First-principles data

hybrid DFT (HSE06) gives a sheet of Bi2SeTe2 a calculated bandgap of 1.49 eV. TPSS predicts that Ba$_2$TiRuO$_6$ (P4/mmm, No. 123) (-0.5% (001) biaxial strain) has a calculated bandgap of 0.00 eV. PW91 predicts that CaCu5-type SrPt$_5$ has a calculated bandgap of 0.00 eV. Experiment gives unstrained LaAlO3 (R-3c) a band gap of 5.6 eV (single crystal, optical measurement). GW (G0W0@PBE) predicts that cubic lanthanum aluminate (Pm$\bar{3}$m, No. 221) (ε_[111] = -0.8%, uniaxial) has a calculated bandgap of 4.74 eV. Experiment gives unstrained TaN (ε, hexagonal, P-62m) a band gap of 0 eV (a metal, no gap). LAK gives tantalum nitride (P$\bar{6}$m2, No. 187) (at the lattice parameters of VN) a calculated bandgap of 0.00 eV. HSE06@PBE gives ordered Cd$_{0.75}$Zn$_{0.25}$Se (Pm, No. 6) (ε_[100] = +0.8%, uniaxial) a calculated bandgap of 1.47 eV. DFT-PBE predicts that FePtGe$_2$ (P2$_1$, No. 4) (+1.2% (001) biaxial strain) has a calculated bandgap of 0.00 eV. r2SCAN+D4 gives ordered CdS$_{0.5}$Se$_{0.5}$ (P3m1, No. 156) (ε_[0001] = +0.5%, uniaxial) a calculated bandgap of 1.21 eV. DFT-PBEsol gives an isolated sheet of tin monosulfide a calculated bandgap of 1.26 eV. As measured, unstrained WO3 (P21/c) has a band gap of 2.6 eV (bulk). DFT (LDA) gives tungsten trioxide (P4/nmm, No. 129) (-0.75% (001) biaxial strain) a calculated bandgap of 0.53 eV. DFT-PBE gives ordered Zr$_{0.5}$Hf$_{0.5}$S$_2$ (R$\bar{3}$m, No. 166) (at the lattice parameters of ZrTiS$_4$) a calculated bandgap of 0.00 eV. TASK gives Na$_3$OCl (Pm$\bar{3}$m, No. 221) (+2% biaxial strain parallel to (111), zero out-of-plane strain) a calculated bandgap of 4.57 eV. When LiTaO3 (R3c) is measured, the band gap is 4.7 eV. revTPSS predicts that ilmenite-type lithium tantalate has a calculated bandgap of 4.54 eV. DFT (LDA) gives Ta2WCo9 (P-3m1) a calculated bandgap of 0.00 eV. hybrid DFT (HSE06) predicts that ordered Sn$_{0.5}$Si$_{0.5}$O$_2$ (P$\bar{3}$m1, No. 164) has a calculated bandgap of 3.35 eV. Measurements on unstrained Cu2O (cuprite, Pn-3m) find a band gap of 2.0 eV. DFT (r2SCAN) gives cuprous oxide (Pn$\bar{3}$m, No. 224) (+2.4% biaxial strain parallel to (110), zero out-of-plane strain) a calculated bandgap of 0.64 eV. Experiment gives SnSSe (alloy, P-3m1) a band gap of 1.59 eV (nanostructure, diffuse reflectance). GW (G0W0@LDA) gives 1T-SnSSe a calculated bandgap of 1.14 eV. Experimentally, unstrained NaNO2 (Imm2) has an optical gap of 3.22 eV (77 K, optical absorption onset). PBE0@PBE predicts that sodium nitrite (Imm2, No. 44) (-3.6% (100) biaxial strain) has a calculated bandgap of 5.22 eV. optB88-vdW predicts that ordered Ge$_{0.25}$Si$_{0.75}$O$_2$ (C2, No. 5) (ε_[010] = -0.5%, uniaxial) has a calculated bandgap of 4.77 eV. rev-vdW-DF2 predicts that NaAuSe (Cmme, No. 67) has a calculated bandgap of 1.74 eV. DFT-PBEsol predicts that Na$_2$MnGeS$_4$ (I$\bar{4}$2m, No. 121) (-3.6% (110) biaxial strain) has a calculated bandgap of 1.26 eV. optB88-vdW predicts that CaHfTa$_2$O$_8$ (P2, No. 3) (ε_[001] = -0.8%, uniaxial) has a calculated bandgap of 4.05 eV. DFT (LDA) gives RuCo2Si6 (P-3m1) (at 20 GPa) a calculated bandgap of 0.00 eV. r2SCAN+D3(BJ) predicts that an isolated sheet of BiSbTe$_3$ has a calculated bandgap of 1.02 eV. When unstrained InGaO3 (β-Ga2O3 type, C2/m) is measured, the band gap is 3.3 eV (approximate). HSE06+D3(BJ) predicts that InGaO$_3$ (R$\bar{3}$, No. 148) (ε_[0001] = +1.6%, uniaxial) has a calculated bandgap of 3.39 eV. PBE0@PBE predicts that carbon dioxide (P4$_3$2$_1$2, No. 96) has a calculated bandgap of 9.85 eV. PBE+D3(BJ) gives NbMoS$_4$ (P$\bar{3}$m1, No. 164) (-0.8% (0001) biaxial strain) a calculated bandgap of 0.00 eV. hybrid DFT (HSE06) gives LaCeBr$_6$ (P$\bar{6}$, No. 174) a calculated bandgap of 3.95 eV. DFT (r2SCAN) gives Sn$_2$GeSiO$_8$ (Pmmm, No. 47) (+2% (100) biaxial strain) a calculated bandgap of 1.88 eV. GW (G0W0@PBE) predicts that Ga4Al2P3Sb3 (P-4m2) has a calculated bandgap of 0.85 eV. When GaAl2N3 (alloy, P63mc) is measured, the band gap is 4.87 eV (film, optical transmittance and reflectance). HSE06@PBE predicts that GaAl$_2$N$_3$ (Cmc2$_1$, No. 36) (-2.4% biaxial strain parallel to (001), zero out-of-plane strain) has a calculated bandgap of 5.05 eV. PBE+D3 gives ordered GeS$_{0.5}$Se$_{1.5}$ (C2, No. 5) (ε_[001] = -1.6%, uniaxial) a calculated bandgap of 1.72 eV.